First-principles data

Formula, Space group, Case, Theory, Remark, Calculated max. energy gap near EF [eV], Calculated HOMO-LUMO gap [eV], measured
alpha-WO₃, "P4/nmm, No. 129", "Li incorporated on the W sublattice (Li_W), with 12.5% lithium", DFT (PBEsol), "doubtful: a missing or small moment may come from starting with too little spin, or none", 1.261, 0.000, undoped WO3 (P21/c): band gap = 2.7 eV
H₂MnPO₅, "C2/c, No. 15", -, DFT (r2SCAN), not the ground state, 1.315, 1.315, -
rhombohedral perovskite LaGaO₃, -, "Ir incorporated on the Ga sublattice (Ir_Ga), substitution level 1/8", hybrid DFT (HSE06), -, 4.038, 4.038, undoped LaGaO3 (Pnma): band gap = 4.4 eV
Na₃PuO₄, "Fmmm, No. 69", "neutral Ar interstitial (Arᵢ), 32 atoms per supercell", SCAN+rVV10, -, 0.864, 0.000, -